Simulation summary

| formula | symmetry | case | method | remark | result | lab value |
|---|---|---|---|---|---|---|
| Mo | - | - | revPBE | - | computed E_gap 0.00 eV | band gap 0 eV (a metal, no gap) |
| PbSnO₂ | Cmc2₁, no. 36 | - | rVV10 | - | average electron effective mass 0.28 m_e | - |
| Li₃VO₄ | Pmn2₁, no. 31 | - | DFT-PBE | - | ε_s 7.0 | static permittivity 6.65 (powder, microwave dielectric measurement) |
| ZnSiN₂ | R3m, no. 160 | biaxially strained by -2.4% in the (0001) plane | DFT-PBEsol | without LO-TO splitting | highest Γ-point phonon frequency 1029 cm⁻¹ | - |
| 10H-ZnS | - | ε_[11-20] = -1.5%, uniaxial | DFT-r2SCAN | - | cell volume per atom 19.4 Å³ per atom | unstrained ZnS (10-layer polytype, P63mc): volume 19.76 Å³/atom (diffraction) |
| Fe₃Co₂Ni | P2/m, no. 10 | biaxially strained by +1% in the (100) plane | DFT-PBE | - | DOS within ~0.4 eV of E_F 0.887 states/eV per atom; spin polarisation near the Fermi level -64.72 %; maximum site-projected spin moment 2.781 Bohr magnetons; E_strained − E_unstrained 2.137 meV per atom; average in-plane stress (tensile positive) 3.132 GPa | - |
| Al | - | - | DFT-r2SCAN | - | bulk modulus B_0 94 GPa | bulk modulus 75.2 GPa (isothermal) |
| TiPdNi₂Si₄ | Pm, no. 6 | - | DFT-PBE | doubtful: it includes the strain energy of another functional's geometry | E_f -0.37 eV atom⁻¹ | - |